GaAl4As5 (Imm2, #44) | CHGNet 0.3.0+D3(BJ) (machine-learned potential) | volume: 22.5 Å³ per atom
In3GaTe2Se2 (C2, #5) | r²SCAN | volume: 30.6 Å³ per atom
cubic RuSe2 | GGA-PBEsol | volume: 17.3 Å³ per atom [expt.: volume 17.42 Å³/atom (diffraction)]
CuInTe2 (I-42d) | PBE+D3(BJ) | volume: 30.4 Å³ per atom [expt.: volume 29.33 Å³/atom (diffraction)]
Mg2ZnO3 (Immm, #71) | GGA-PBE | volume: 9.8 Å³ per atom
AlSb | MACE-MPA-0+D3(BJ) (machine-learned potential) | volume: 28.9 Å³ per atom [expt.: volume 28.86 Å³/atom (diffraction)]
Sc2InN3 (P-3m1, #164) | GGA-PBE | volume: 12.0 Å³ per atom
Pt2Li3AgH4 (C2, #5) | DFT-LDA (remark: doubtful) | volume: 9.6 Å³ per atom
HfVO4 (I-4m2, #119) | GGA-PBEsol | volume: 12.2 Å³ per atom
GaP | GGA-PBE | volume: 20.8 Å³ per atom [expt.: volume 20.24 Å³/atom (diffraction)]
In3Ga2As5 (Cm, #8) | GGA-PBEsol (remark: doubtful: it relaxed to a cell whose proportions differ from the given one's by over 8%) | volume: 26.0 Å³ per atom
orthorhombic LaTaO4 | GGA-PBE | volume: 14.1 Å³ per atom [expt.: volume 13.72 Å³/atom (diffraction)]